1. Y4As2S3 in P-6m2, #187: LDA density 4.621 g/cc, avg. NN distance rNN 2.697 Å, lattice parameter a 8.117 Å, length of lattice vector c 3.789 Å, mean As–neighbor distance (6 nearest neighbors) 3.013 Å
2. AgP2VSe6 in C2, #5: rev-vdW-DF2 cell volume per atom 23.2 Å³ per atom [lab value: volume = 23.35 Å³/atom (diffraction)]
3. RbFeCl3 in P6_3/mmc, #194: HSE06 total magnetic moment per atom 0.80 Bohr magnetons per atom
4. Ni3Fe in Pmmn: PET-OMat-S (machine-learned potential) cell volume per atom 11.0 Å³ per atom [lab value: Ni3Fe (Pm-3m): volume = 11.14 Å³/atom (diffraction)]
5. GaAlAs2 in P3m1, #156, neutral V_Al center (site 2 of 3), 48-atom cell: PBEsol (remark: doubtful: the moment doesn't fit the electron count, so bands are partly filled on this k-mesh) M_tot per cell 0.664 μB, maximum atom-resolved spin moment 0.100 μB
6. BiSbTe3 in C2/m, #12, two-dimensional (2D) nanosheet, 2 layers: PBE+D3(BJ) EA 4.35 eV
7. K2NiF4-type strontium orthotitanate, (0 0 1) surface, 12.5 Å film: PBEsol VBM depth below vacuum 4.12 eV
8. HfWN2 in P-6m2, #187: PBE formation energy from the elements -0.89 eV per atom
9. scandium tantalate in Pc, #7: MACE-MPA-0+D3(BJ) (machine-learned potential) shear modulus (VRH average) 69.53 GPa, Young's modulus (Voigt–Reuss–Hill average) 181.4 GPa
10. NbWSSe3 in Pmm2, #25, substitutional vanadium impurity at the Nb site (next to 4 S and 2 Se), 1 in 4: rVV10 substitution energy 0.74 eV
11. MgAl in R-3m, #166: rev-vdW-DF2 DOS within ~0.4 eV of EF 0.407 states/eV per atom, shear modulus (VRH average) 23.71 GPa, Young's modulus (Voigt–Reuss–Hill average) 60.91 GPa, elastic tensor component C11 70.57 GPa, elastic tensor component C12 28.66 GPa, elastic tensor component C13 34.15 GPa
12. PtNiGe2, (010) film, about 11 Å thick (on the ordered crystal's own axes), with Si for the outermost Ge: PBE WF 4.85 eV
13. 3R-MoTe2 in R3m, sheet, 2 layers: rVV10 (remark: doubtful) VBM depth below vacuum 4.96 eV [lab value: MoTe2 (P63/mmc): ionisation energy = 4.9 eV ((0001) face, photoemission)]
14. CdI2-type nickel dioxide, two-dimensional (2D) nanosheet, 1 layer: PBE+D3(BJ) cleaving energy 0.32 J/m2
15. In3P2Sb in I-4m2: PBE cell volume per atom 29.5 Å³ per atom
16. VHfS4 in P2/m, #10, two-dimensional (2D) nanosheet, 1 layer: HSE06 maximum atom-resolved spin moment 1.001 μB
17. CuZnO2 in P3m1, #156, (11-20) surface, 8.0 Å film: MACE-MPA-0 (machine-learned potential) specific surface energy 0.71 J/m2
18. Y3In2N5 in R-3m, #166, (11-20) surface, 3.4 Å film: r2SCAN calculated VBM–CBM gap 0.85 eV
19. PtCoGeSi in P4mm, #99, (1 1 0) surface, 9.3 Å film: PBEsol specific surface energy 1.03 J/m2
20. HgCdSTe in P3m1, (11-20) surface, 8.7 Å film: WC calculated VBM–CBM gap 1.44 eV
21. CdIn in Cmmm, #65, (0 1 0) surface, 18.9 Å film: PBEsol (remark: doubtful: it includes the strain energy of another functional's geometry) specific surface energy 0.53 J/m2
22. Ta3Fe in Fm-3m, #225: PBE DOS within ~0.4 eV of EF 0.789 states/eV per atom
23. HfSnS2Te2 in Pm, sheet, 1 layer: PBEsol (remark: doubtful) WF 5.45 eV
24. In3PbAl8 in P-3m1, #164: MACE-MPA-0 (machine-learned potential) (remark: doubtful: it relaxed to a cell whose proportions differ from the given one's by over 8%) cell volume per atom 20.9 Å³ per atom